optPBE-vdW run on GaAl2As3 in I-4m2, +1% uniaxial strain along [001] finished: theoretical band gap Eg = 1.01 eV
r2SCAN meta-GGA run on Bi3AlO in Pm-3m, No. 221 finished: theoretical band gap Eg = 0.00 eV
HISS run on CaMgO2 in Pmmn, No. 59 finished: theoretical band gap Eg = 7.05 eV
vdW-DF run on NiO2F2 in P-1, No. 2, uniaxial [010] strain of +2.4%, laterally clamped finished: theoretical band gap Eg = 0.67 eV
HISS run on CdS in P6_3mc, No. 186 finished: theoretical band gap Eg = 2.57 eV; vs measured: CdS (sphalerite, F-43m): band gap 2.42 eV (298 K)
DD-RSH-CAM+SOC run on Ba2MgO2I2 in I4/mmm, No. 139 finished: theoretical band gap Eg = 5.45 eV
DFT-LDA run on PbZnS2 in Pmn2_1, No. 31, P = 4 GPa finished: theoretical band gap Eg = 0.80 eV
evGW0@PBEsol run on B-V2O5, [001], [010] shear strain component = +1.5% finished: theoretical band gap Eg = 3.10 eV; vs measured: unstrained V2O5 (Pmmn): band gap 2.2 eV (indirect)
GGA-PBEsol run on Ba2HgO2Br2 in C2/m, No. 12, +2.4% uniaxial strain parallel to [001] finished: theoretical band gap Eg = 3.42 eV
HSE06 hybrid DFT run on CdHgSTe in R3m, No. 160, -3.6% equibiaxial strain in (10-10) finished: theoretical band gap Eg = 0.00 eV
OFR2 run on CoRh in Amm2, No. 38 finished: theoretical band gap Eg = 0.00 eV
r2SCAN+D3(BJ) run on SrTiF5 in C2/c, No. 15 finished: theoretical band gap Eg = 0.92 eV
GGA-PBEsol run on Rb2Na2TiSe4 in C222 finished: theoretical band gap Eg = 1.88 eV
r2SCAN+SOC run on RuAl in Cmme, No. 67 finished: theoretical band gap Eg = 0.00 eV; vs measured: RuAl (Pm-3m): band gap 0 eV (metallic, no gap)
HISS+SOC run on BeHg2Te3 in P3m1, No. 156 finished: theoretical band gap Eg = 0.64 eV
GGA-PBEsol run on MgZn3S3Se in Amm2, No. 38, -3% equibiaxial strain in (001) finished: theoretical band gap Eg = 1.81 eV
HSE06 hybrid DFT run on SrPbTeO6 in P312, No. 149 finished: theoretical band gap Eg = 3.36 eV
r2SCAN+D3(BJ)-ATM+SOC run on Sr2Cu3Sn in R-3m, No. 166 finished: theoretical band gap Eg = 0.00 eV
GGA-PBEsol run on Ca3LaFe4C4 in I4mm, -1% biaxial strain in the (100) plane finished: theoretical band gap Eg = 0.00 eV
HSE06 hybrid DFT run on Au2InGaO4 in Pmma, No. 51 finished: theoretical band gap Eg = 0.91 eV
HSE06 hybrid DFT run on VPtGe in P2_1/m, No. 11, +3% equibiaxial strain in (100) finished: theoretical band gap Eg = 0.00 eV
GGA-PBEsol run on Ti3Mo2Ni in P4/mmm finished: theoretical band gap Eg = 0.00 eV
HSE06 hybrid DFT run on NbMoSiGe in Pmm2, No. 25 finished: theoretical band gap Eg = 0.00 eV
GAM run on AlGa2NAs2 in Imm2, +0.75% uniaxial strain along [100] finished: theoretical band gap Eg = 0.00 eV
HSE06 hybrid DFT run on In2GaAsSb2 in P3m1 finished: theoretical band gap Eg = 0.00 eV
r2SCAN+SOC run on Ta2Ti2CN in Imm2, No. 44 finished: theoretical band gap Eg = 0.00 eV
SOGGA11-X run on SrAgO2 in C2/m, No. 12, +1.2% uniaxial strain parallel to [001] finished: theoretical band gap Eg = 3.30 eV
MN12-SX run on ZnWN2 in P6_3/mmc, No. 194, -2.25% equibiaxial strain in (10-10) finished: theoretical band gap Eg = 1.17 eV
HSE06 hybrid DFT run on GaAl2P2As in I-4m2, No. 119, +3% uniaxial strain parallel to [110] finished: theoretical band gap Eg = 2.09 eV
HSE12 run on CaVO3 in R3c, No. 161, same cell size and shape as CaNbO3 finished: theoretical band gap Eg = 2.74 eV
evGW0@r2SCAN run on KAuSe in Pnma, No. 62 finished: theoretical band gap Eg = 3.36 eV
MS2 run on Na2OsZnC6N6 in Fm-3m, No. 225 finished: theoretical band gap Eg = 2.51 eV